DFT results

Crystal & Symmetry & Case & Functional & Volume [Å3/atom] & experiment \\
\hline
ZnHg$_3$SeTe$_3$ & R3m, No. 160 & - & PET-MAD-S 1.6 (machine-learned potential) & 32.1 & - \\
B3 zinc oxide & - & -1.6% axial strain in the [110] direction & CHGNet 0.3.0 (machine-learned potential) & 12.3 & unstrained ZnO (P63mc): volume = 11.90 Å³/atom (293 K, diffraction) \\
BaYCuSe3 & Cmcm & -3% biaxial strain in the (001) plane & PET-MAD-S 1.6 (machine-learned potential) & 24.8 & - \\
Ni$_2$AgIn$_3$ & Cmmm, No. 65 & - & r2SCAN+rVV10 & 18.5 & - \\
BeZn$_3$Te$_4$ & P$\bar{4}$m2, No. 115 & -2.4% isotropic strain within the (100) plane & r²SCAN & 26.2 & - \\
Ba3Sc2ZrS7O2 & C2/m & - & GGA-PBEsol & 21.7 & - \\
LiAlH$_2$ & Cmcm, No. 63 & - & r²SCAN & 13.2 & - \\
GaAl$_2$P$_2$Sb & I$\bar{4}$m2, No. 119 & -1.2% axial strain in the [001] direction & vdW-DF-cx & 23.6 & - \\